Within r2SCAN, cubic Cs2 F6 K1 Mo1 in Fm3̄m is found to have a volume of 19.5 Å³ per atom.
Within MACE-MPA-0 (machine-learned potential), trigonal Cd2 S1 Se2 Sn1 in P3m1 is found to have a volume of 31.1 Å³ per atom.
orthorhombic Cu2 Ge1 S1 Se2 in Cmc2₁ ((010) biaxial strain, ε = +2.4%) was studied in r2SCAN, where its volume equals 21.0 Å³ per atom.
Within r2SCAN, rhombohedral Cd1 In1 P1 Se1 in R3m is found to have a volume of 27.2 Å³ per atom.
orthorhombic Bi1 Cd1 P1 Si1 in I2₁2₁2₁ was studied in PET-OMat-S (machine-learned potential), where its volume equals 27.6 Å³ per atom.
rhombohedral Al3 Fe1 Ti1 Zr1 in R3m was studied in PET-OMat-S (machine-learned potential), where its volume equals 16.0 Å³ per atom.
BaSrCa2O2Te2 in P3m1 (+1.2% biaxial strain in the (0001) plane) was studied in r2SCAN, where its volume equals 30.0 Å³ per atom.
Within r2SCAN, rhombohedral B1 Ga1 P2 in R3m ((101̄0) biaxial strain, ε = +1.5%) is found to have a volume of 16.2 Å³ per atom.
tetragonal BaNi₂P₄ was studied in BEEF-vdW, where its volume equals 18.0 Å³ per atom.
InGa3As2Sb2 in R3m was studied in HSE06, where its volume equals 27.4 Å³ per atom.
NaLiMg2B2N4 in C222 was studied in BLYP, where its volume equals 14.1 Å³ per atom.
Within r2SCAN, hexagonal Ga2 Pt3 Sr1 in P6/mmm is found to have a volume of 18.4 Å³ per atom.
Within HSE06, trigonal Al2 Ga4 P1 Sb5 in P3m1 is found to have a volume of 27.6 Å³ per atom.
Within PBEsol, rhombohedral Mg1 S2 in R3̄m (remark: doubtful: it relaxed to a cell whose proportions differ from the given one's by over 8%) is found to have a volume of 20.3 Å³ per atom.
rhombohedral Ba1 Pt1 Sr1 Zn1 in R3m was studied in LDA, where its volume equals 31.8 Å³ per atom.
tetragonal Nb2 Pt1 in I4/mcm ((001) biaxial strain, ε = +1.6%) was studied in r²SCAN+SOC, where its volume equals 18.1 Å³ per atom.
Within PET-OMat-S+D3(BJ) (machine-learned potential), monoclinic disilver carbonate (Ag₂CO₃) in P2₁/m is found to have a volume of 12.5 Å³ per atom. When it is measured, the volume is 12.57 Å³/atom (diffraction).
tetragonal Al1 Ga2 Ta1 in I4/mmm was studied in PBEsol, where its volume equals 15.3 Å³ per atom.
orthorhombic Ag2 Ca1 in Imma ((010) biaxial strain, ε = -3%) was studied in r2SCAN, where its volume equals 22.3 Å³ per atom. Experimentally, unstrained Ag2 Ca1 (Imma) has a volume of 23.05 Å³/atom (diffraction).
Within HSE06, tetragonal Au2 Cu4 Pt1 in I4/mmm is found to have a volume of 15.5 Å³ per atom.
Within r²SCAN+SOC, PbSi8C in R3m is found to have a volume of 19.7 Å³ per atom.
Within PET-MAD-S 1.6 (machine-learned potential), MoTiSiGe3 in C2 (-2.25% biaxial strain in the (010) plane) is found to have a volume of 14.3 Å³ per atom.
L21 Co₂MnGa ((111) biaxial strain, ε = +1%) was studied in PET-OMat-S (machine-learned potential), where its volume equals 11.7 Å³ per atom.
Within HSE06, orthorhombic Hg1 Mg4 Se2 Te3 in Imm2 is found to have a volume of 30.9 Å³ per atom.
Within r2SCAN, orthorhombic Mg1 S1 Se3 Zn3 in Pmm2 is found to have a volume of 22.7 Å³ per atom.
Within PET-MAD-S 1.6 (machine-learned potential), wurtzite zinc monoselenide in P6₃mc (+1% strain applied along the [11̄00] axis) is found to have a volume of 22.9 Å³ per atom. Experimentally, unstrained ZnSe (P63mc) has a volume of 22.39 Å³/atom (diffraction).
AlB2-type scandium diboride was studied in r2SCAN, where its volume equals 10.1 Å³ per atom. When ScB2 (P6/mmm) is measured, the volume is 10.08 Å³/atom (diffraction).
Within PBEsol, tetragonal F4 H2 K2 Mg1 Zn1 in I4/mmm is found to have a volume of 13.1 Å³ per atom.
Within r2SCAN, monoclinic Ag1 I1 In2 S3 in Cm is found to have a volume of 28.4 Å³ per atom.
Nb4Co3Ir5 in P2/m was studied in r2SCAN (remark: doubtful), where its volume equals 14.8 Å³ per atom.
trigonal Mo1 S3 Se5 W3 in P3m1 (pressure: 4.5 GPa) was studied in LDA, where its volume equals 17.4 Å³ per atom.
Within r2SCAN, trigonal Ge3 Pb1 Si1 Sn7 in P3m1 (pressure: 3 GPa) is found to have a volume of 29.5 Å³ per atom.